Simulation summary

Task: estimate the SCAN result for InAlO3 (R3c) (+2% uniaxial strain along [1-100], other dimensions held).
Answer: computed energy gap 2.92 eV

In the lab, Sr2CaMoO6 (P21/c) shows an optical gap of 2.7 eV (at room temperature, from the onset of optical absorption).
Task: estimate the r2SCAN meta-GGA result for Sr2CaMoO6 (Fm-3m).
Answer: computed energy gap 2.45 eV

Task: estimate the DFT (PBEsol) result for VTaO5 (P2_1/m, #11) (at 1.5 GPa).
Answer: computed energy gap 1.55 eV

Measurements on Si3N4 (P31c) find an optical gap of 5.6 eV (powder, diffuse reflectance edge).
Task: estimate the HSE06 hybrid DFT result for α-silicon nitride.
Answer: computed energy gap 6.13 eV

Task: estimate the AM05 result for RePdSe2Te2 (Pm, #6) (in the PtReSe2Te2 lattice).
Answer: computed energy gap 0.00 eV

Task: estimate the PBE0@PBE result for an atomically thin sheet of MoSe2 (molybdenum diselenide).
Answer: computed energy gap 2.74 eV

Q: What does rSCAN give for SnZrGe3SiN8 (Pm, #6)?
A: The computed energy gap is 1.79 eV.

Q: What does HSE06@PBE give for Na2O6IBr (Cm)?
A: The computed energy gap is 5.12 eV.